Benchmark for quartz-type GaAsO4

Lattice constant a. Experiment gives 5 Å (low quartz type), 4.997 Å (experimental value quoted from Cambon et al.) and 4.986 Å (173 K, diffraction). Calculations give 5.003 Å with PBE+D3, 4.947 Å with r2SCAN+D4, 4.979 Å with revPBE+D3, 4.896 Å with LDA, 5.012 Å with HSEsol, 4.992 Å with rVV10, 5.005 Å with PBEsol, 4.97 Å with HSE06+D3, 4.997 Å with MS2, 5.088 Å with HSE06, 4.999 Å with r2SCAN, 5.153 Å with B3LYP, 5.085 Å with PBE0 and 5.115 Å with PBE.